First-principles data

formula  symmetry  case  observed  method  remark  computed band gap [eV]
cubic TiO2  Fm-3m, no. 225  -  TiO2 (phase not stated): band gap = 3.03 eV (0 K)  HSE  -  2.6
ZnMnTe2  P-4m2, no. 115  -  ZnMnTe2 (alloy, F-43m): optical gap = 2.0 eV (UV-vis-NIR absorption edge)  GGA-PBE  not the ground state  0.0
GeSi2O6  C2  +2% biaxial strain in the (001) plane  -  rSCAN  -  5.1
Pd2CoFe9  P4/mmm, no. 123  -  -  DFT-LDA  -  0.0
stannite HgCu2SiTe4  I-42m, no. 121  -0.75% uniaxial strain along [110]  -  r²SCAN  -  0.3
Be2C  Fm-3m, no. 225  -1.5% uniaxial strain along [111]  -  GW (G0W0 from PBEsol)  -  1.9
TaLaCa2O6  I4/m, no. 87  -  -  GGA-PBE  -  3.5
spinel SnCd2O4  -  -  -  revPBE  -  0.2
Hf2N2S  P-3m1, no. 164  -  -  HSE06@PBE  -  1.9
Cu2SrO2  I4_1/amd, no. 141  -  band gap = 3.3 eV (298 K)  GGA-PBE  -  1.8
Al2NP  R3m, no. 160  -  -  PBEsol0  -  0.8
ordered SnTe0.5S0.5Se  -  2D sheet, +0.75% biaxial strain in its plane  -  GGA-PBE  -  0.0
MgGe2TiTe5  P3m1, no. 156  -  -  DFT-LDA  -  0.0
Mg3P2  Pn-3m, no. 224  +1.5% biaxial strain in the (111) plane  unstrained Mg3P2 (Ia-3): band gap = 1.6 eV (approximate value)  r²SCAN  -  1.3
Au2AsPO8  C2, no. 5  -  -  GGA-PBE  -  1.7
Cd4Mg3S2Se5  R3m, no. 160  -  -  AM05  -  1.1
ordered Ga0.5Al0.5Sb0.25As0.75  Fmm2, no. 42  at 3 GPa  -  HSE06@PBE  -  1.4
AlSc6BiN8  Pmm2, no. 25  -  -  revPBE  -  0.0
InAgTl4H8  Cmmm, no. 65  -  -  GGA-PBEsol  -  0.0
YScGa4N6  Cm  -  -  PBEsol0  -  4.5
Ge2SbGaTe5  P3m1, no. 156  -2.4% biaxial strain in the (0001) plane  -  LAK  -  0.0
Al3Co4Si  R3, no. 146  -  -  DFT-LDA  -  0.0
cuprite (Cu2O)  -  +1.5% biaxial strain in the (001) plane  unstrained Cu2O (cuprite, Pn-3m): band gap = 2.17 eV  GW (G0W0 from LDA)  -  1.2
Li3SnC2  Imm2  -  -  HSE06@PBE  -  0.7
Mn2PI  R-3m, no. 166  on the lattice of Mn2PBr  -  GGA-PBEsol  -  0.0
ordered Si0.5Ge0.5  R-3m, no. 166  +1% uniaxial strain along [11-20]  Si0.5Ge0.5 (alloy, amorphous): optical gap = 1.45 eV (film, hydrogenated a-Si,Ge:H, about 50 at.% Ge, glow discharge, Tauc plot)  HSE03  -  0.8
VWO4  Cmmm, no. 65  +2% biaxial strain in the (001) plane  -  DFT-LDA  -  0.0
TiWSi4  Amm2  -2.4% biaxial strain in the (001) plane  -  TPSS  -  0.0
SnSi2O6  C2, no. 5  +0.5% uniaxial strain along [100]  -  GGA-PBE  -  3.2
ordered Rb0.5Li0.5TaO3  R32, no. 155  -  -  HSE  -  3.7
Bi2O3  R-3c, no. 167  -  Bi2O3 (phase not stated): band gap = 2.8 eV (300 K, direct)  HSE03  -  3.0
AlRuLa2O6  I4/m, no. 87  -  -  revTPSS  -  0.0